Computed values

Mg2TaS3 (space group P-3m1) / r2SCAN / volume: 16.6 Å³/atom
Co4PtAl3 (space group P4mm) / r2SCAN / volume: 12.6 Å³/atom
Heusler Co2MnGa (space group Fm-3m), +1.2% biaxial strain in the (001) plane / PBEsol / volume: 11.3 Å³/atom
Ni2MnSb (space group Pm-3m) / MACE-MPA-0 (machine-learned potential) / volume: 14.6 Å³/atom; vs experiment: Ni2MnSb (Fm-3m): volume = 13.50 Å³/atom (diffraction)
Pb3HgSe4 (space group P4/mmm) / r2SCAN / volume: 28.2 Å³/atom
Ca5MgTe5S (space group Cm), +1.5% biaxial strain in the (100) plane / PBEsol / volume: 29.4 Å³/atom
ordered Ga2CS0.5Se0.5 (space group I-4) / optB88-vdW / volume: 16.8 Å³/atom
MnCo2Ni (space group I-4m2) / LDA / volume: 9.9 Å³/atom
FeCo3Pd (space group P-1), +0.5% uniaxial strain parallel to [010] / EAM (force field) / volume: 12.1 Å³/atom
TiSiC2 (space group P6_3mc), -0.75% uniaxial strain parallel to [11-20] / r2SCAN / volume: 11.7 Å³/atom
ordered Ta0.25Nb0.75N (space group Pmm2) / r2SCAN / volume: 10.7 Å³/atom
HfTi3Si2C6 (space group P3m1), +0.8% uniaxial strain along [11-20] / PBEsol / volume: 12.5 Å³/atom